CsKMoF₆ in F-43m, uniaxial [111] strain of +2.4% / PET-OMat-S (machine-learned potential) / energy relative to the unstrained structure -0.792 meV per atom / uniaxial stress (tension positive) -0.176 GPa
WMo₃Te₈ in Pm / DFT (LDA) / DOS near EF (about ±0.4 eV) 0.345 states/eV per atom
TlSbPBr in R3m, -0.8% equibiaxial strain in (0001) / DFT-PBEsol / lattice constant a 3.941 Å / c-axis length 24.36 Å / mass per unit volume 6.647 g/cm³ / average nearest-neighbor distance 2.868 Å / min. Tl–1NN distance 3.083 Å / maximum first-shell Tl–neighbour separation r_max 3.185 Å
Zn₅C₂Te in P-62m / BLYP+D3 / atomic volume 16.9 Å³ per atom
Sr₂IrNiO₆ in I4/m / DFT (LDA) (remark: doubtful: it includes the strain energy of another functional's geometry) / enthalpy of formation -1.92 eV atom⁻¹
HfSi₂O₆ in C222 / DFT-PBE / enthalpy of formation -2.98 eV atom⁻¹
Ge₃Si₇ in R3m, +2% equibiaxial strain in (0001) / DFT-PBEsol / energy relative to the unstrained structure 10.24 meV per atom / avg. in-plane stress (+ = tension) 3.804 GPa
TaSi₃C₂Ge₂ in P3m1 / r2SCAN+rVV10 / lattice constant a 2.999 Å / c-axis length 15.21 Å / mass per unit volume 6.090 g/cm³ / average nearest-neighbor distance 2.124 Å
θ-Al2Cu in I4/mcm, +3% biaxial strain in the (001) plane / DFT-r2SCAN / calculated band gap 0.00 eV; vs observed: unstrained Al2Cu (Al2Cu type, I4/mcm): band gap = 0 eV (a metal, no gap)
ZrTaCN in P3m1, -1% biaxial strain in the (0001) plane / PET-OMAD-S (machine-learned potential) / atomic volume 11.2 Å³ per atom
InCuSn₂ in P-6m2 / PET-OMat-S (machine-learned potential) / C44 15.04 GPa
ScBaPI2 in P-6m2, at 6 GPa / DFT-r2SCAN / CBM effective mass 1.02 m0
SnGe₂O₆ in C2 / vdW-DF-cx / CBM effective mass 0.48 m0
Ag₂CuPb in Pmn2₁ / PBE+D3 (remark: doubtful: it relaxed to a cell whose proportions differ from the given one's by over 8%) / atomic volume 18.7 Å³ per atom
rock-salt hafnium mononitride / DFT-PBE / C44 124.5 GPa / Poisson's ratio from the Hill-averaged bulk and shear moduli 0.250 / isotropic aggregate VP 5.930 km s⁻¹ / aggregate shear-wave velocity VS 3.424 km s⁻¹ / Debye temperature ΘD from the average sound velocity 500.4 K; vs observed: C44 = 150 GPa (295 K, neutron scattering), Poisson's ratio = 0.25 (cubic), Debye temperature = 421 K (B1, calorimetric, computed per mole of metal atoms only, low-temperature specific heat)
AuTe₂I in Pmma, uniaxial [001] strain of +1.5% / DFT-r2SCAN / atomic volume 32.1 Å³ per atom; vs observed: unstrained AuTe2I (Pmma): volume = 30.24 Å³/atom (diffraction)